DFT results

We ran DFT (PBEsol) on Zr<sub>2</sub>VN<sub>3</sub> (Immm) (under uniaxial strain of +1% in the [100] direction) and found that its unit cell dimension a is 3.159 Å, its b lattice parameter is 4.460 Å, its c lattice constant is 9.296 Å, its mass per unit volume is 6.983 g/cm³, its mean NN distance is 2.184 Å and its shortest center-to-vertex distance in the Zr coordination polyhedron is 2.199 Å. We ran DFT (r2SCAN) on PdZrF6 (R-3) and found that its unit cell dimension a is 5.307 Å, its c lattice constant is 14.80 Å, its mass per unit volume is 4.301 g/cm³, its mean NN distance is 2.037 Å, its shortest center-to-vertex distance in the Zr coordination polyhedron is 2.020 Å and its distance from zirconium to the furthest atom in its first coordination sphere is 2.020 Å. We ran DFT (r2SCAN) on ZrNbCoSi<sub>2</sub> (I-4m2) and found that its unit cell dimension a is 3.810 Å, its c lattice constant is 10.97 Å, its mass per unit volume is 6.243 g/cm³ and its mean NN distance is 2.502 Å. We ran DFT (r2SCAN) on TiRhCu<sub>2</sub>Ni<sub>2</sub> (Imm2) and found that its unit cell dimension a is 4.658 Å, its b lattice parameter is 4.717 Å, its c lattice constant is 6.622 Å, its mass per unit volume is 9.023 g/cm³ and its mean NN distance is 2.459 Å. When KTlRuF<sub>6</sub> (F-43m) is calculated with DFT (r2SCAN), the unit cell dimension a is 8.400 Å, the mass per unit volume is 5.139 g/cm³ and the mean NN distance is 2.162 Å. Experimentally, unstrained SiC (87R, R3m) has a = 3.08, c = 219.1 Å. Experimentally, unstrained SiC (phase not stated) has a density of 3.2 g/cm³ (fiber). When 87R-silicon carbide (under uniaxial strain of -1.5% in the [1-100] direction) is calculated with hybrid DFT (HSE06), the unit cell dimension a is 3.042 Å, the c lattice constant is 218.9 Å, the mass per unit volume is 3.273 g/cm³, the mean NN distance is 1.867 Å, the shortest center-to-vertex distance in the Si coordination polyhedron is 1.866 Å and the distance from silicon to the furthest atom in its first coordination sphere is 1.889 Å. Measurements on unstrained PbO2 (plattnerite (tetragonal, C4), P42/mnm) find a density of 9.643 g/cm³. We ran DFT (r2SCAN) on lead dioxide (Pnma) (-0.75% isotropic strain within the (010) plane) and found that its unit cell dimension a is 8.040 Å, its b lattice parameter is 3.543 Å, its c lattice constant is 5.600 Å, its mass per unit volume is 9.960 g/cm³, its mean NN distance is 2.211 Å and its shortest center-to-vertex distance in the Pb coordination polyhedron is 2.207 Å. As measured, C3H3N3S3 (P-1) has a = 6.969, b = 8.807, c = 11.356 Å (single crystal, 173 K, single-crystal X-ray diffraction, on the paper's own axes). When C<sub>3</sub>H<sub>3</sub>N<sub>3</sub>S<sub>3</sub> (P-1) (at 2 GPa) is calculated with r2SCAN+D3(BJ), the unit cell dimension a is 6.969 Å, the b lattice parameter is 8.693 Å, the c lattice constant is 11.03 Å, the mass per unit volume is 2.039 g/cm³, the mean NN distance is 1.265 Å and the shortest center-to-vertex distance in the H coordination polyhedron is 1.024 Å.